Simulation summary

As measured, ScAlO3 (Pnma) has a volume of 9.30 Å³/atom (diffraction).
Q: What does DFT-PBEsol give for ScAlO3 in Pm-3m?
A: The mean atomic volume is 9.4 Å^3/atom.

Q: What does DFT-PBEsol give for the (100) surface of Co3Ga2Ge2 in Immm (9.7 Å film)?
A: The density of states within about 0.2 eV of the Fermi energy is 0.756 states/eV per atom.

Q: What does rev-vdW-DF2 give for Ti5NbAl6 in Immm (remark: doubtful: it includes the strain energy of another functional's geometry)?
A: The E_f is -0.41 eV/atom.

When unstrained LiF (Fm-3m) is measured, the band gap is 14.0 eV (approximate value).
Q: What does HSE06@PBE give for LiF in I4/mmm ((001) biaxial strain, ε∥ = -1.6%)?
A: The theoretical largest gap near EF is 11.64 eV and the theoretical E_LUMO − E_HOMO is 11.64 eV.

Task: estimate the r2SCAN+SOC result for the (100) surface of PdAu in Pmma (7.0 Å film) (remark: doubtful: it includes the strain energy of another functional's geometry).
Answer: surface energy 1.22 J/m²

Q: What does DFT-PBEsol give for AlB2-type MoB2?
A: The density of states within about 0.4 eV of the Fermi energy is 0.482 states/eV per atom.

Q: What does DFT (LDA) give for a (110)-oriented slab of InPt2Sc (approximately 9 Å thick, with Ga on the outermost In sites)?
A: The work function is 4.40 eV.

Q: What does HSE12 give for La2Y2Ge2O in I4/mmm (remark: doubtful: the average over energy may be far from the value at the Fermi level itself, and can even change the other way)?
A: The density of states within about 0.4 eV of the Fermi energy is 0.593 states/eV per atom.

Q: What does r2SCAN+D3(BJ) give for GaAg2Ca in R-3m?
A: The theoretical band gap Eg is 0.00 eV.

Q: What does LAK give for the (11-20) face of Li2S in P6_3/mmc (9.7 Å slab)?
A: The electron affinity (EA) is 1.68 eV.

Task: estimate the DFT-PBEsol result for H substituting for O (H_O) (site 2 of 3) in double perovskite Ca3TeO6 (substituted fraction x = 1/24).
Answer: ΔE_sub 4.44 eV

Task: estimate the DFT-PBEsol result for the (110) face of Bi2Sn2Au3 in C2/m (8.1 Å slab).
Answer: work function 4.05 eV